Computed values

Q: What does DFT-PBEsol give for Mg2Co2Ga in Immm?
A: The atomic volume is 15 Å3/atom.

Task: estimate the DFT-r2SCAN result for ErOH in F-43m.
Answer: atomic volume 12 Å3/atom

Task: estimate the PET-OMat-S (machine-learned potential) result for Sr6FeCoC8 in P-1.
Answer: atomic volume 18 Å3/atom

Q: What does EAM (force field) give for WMo6 in C2/m?
A: The atomic volume is 16 Å3/atom.

Task: estimate the DFT-r2SCAN result for SrCaZn2Cl8 in I-4.
Answer: atomic volume 24 Å3/atom

Q: What does DFT-PBEsol give for Mg8SeTe7 in Pmm2 ([010] axis strained uniaxially by +1.5%)?
A: The atomic volume is 33 Å3/atom.

Task: estimate the DFT-HSE06 result for Al5As4P in I-4.
Answer: atomic volume 22 Å3/atom

Task: estimate the BLYP result for RuFe2ZnC in P4/mmm.
Answer: atomic volume 12 Å3/atom

Task: estimate the PET-OMat-S (machine-learned potential) result for SrPb2Te3 in P-3m1.
Answer: atomic volume 36 Å3/atom

Task: estimate the DFT-r2SCAN result for K2HgSiTe4 in P4/nbm (P-42m configuration, 100% heteroatomic pairs).
Answer: atomic volume 34 Å3/atom

Q: What does DFT-r2SCAN give for Ta2Nb2VN5 in P-6m2 ((0001) biaxial strain, ε = +1.5%)?
A: The atomic volume is 11 Å3/atom.

Task: estimate the rVV10 result for NbAs (niobium monoarsenide) in I41md.
Answer: atomic volume 18 Å3/atom
When it is measured, the volume is 17.39 Å³/atom (diffraction).

Task: estimate the r2SCAN+SOC result for KYbBr3 in Pm-3m.
Answer: atomic volume 35 Å3/atom

Task: estimate the SevenNet-l3i5 (machine-learned potential) result for SnSiO4 in Cmmm.
Answer: atomic volume 10 Å3/atom

Q: What does EAM (force field) give for FeCoNi5 in Imm2?
A: The atomic volume is 11 Å3/atom.

Task: estimate the DFT-HSE06 result for MgZn3Se4 in P-43m.
Answer: atomic volume 24 Å3/atom

Task: estimate the PET-MAD-S 1.6+D3(BJ) (machine-learned potential) result for MgGeO3 (magnesium metagermanate) in P21/m (external pressure of 1 GPa).
Answer: atomic volume 12 Å3/atom
In experiments on MgGeO3 (C2/c) at ambient pressure, the volume is 10.88 Å³/atom (293 K, diffraction).

Q: What does PET-OMat-S (machine-learned potential) give for Zr3TiSe8 in Cmmm ([010] axis strained uniaxially by +3%)?
A: The atomic volume is 27 Å3/atom.

Task: estimate the SevenNet-0 (machine-learned potential) result for Ca2Pt2In in C2/c (+0.5% biaxial strain in the (100) plane).
Answer: atomic volume 24 Å3/atom

Task: estimate the DFT (LDA) result for InGaMgO4 in R3m.
Answer: atomic volume 12 Å3/atom

Q: What does PET-OMat-S (machine-learned potential) give for V4FeTe4 in I4/m?
A: The atomic volume is 20 Å3/atom.

Task: estimate the DFT-r2SCAN result for Mn2N (dimanganese nitride) in Pnnm ((001) biaxial strain, ε = +2%).
Answer: atomic volume 10 Å3/atom

Task: estimate the DFT-HSE06 result for Ag2CdGeSSe3 in Cm.
Answer: atomic volume 26 Å3/atom

Task: estimate the DFT-r2SCAN result for Hf2ZrSiC4 in P3m1 (P3m1 configuration, 20% heteroatomic pairs).
Answer: atomic volume 15 Å3/atom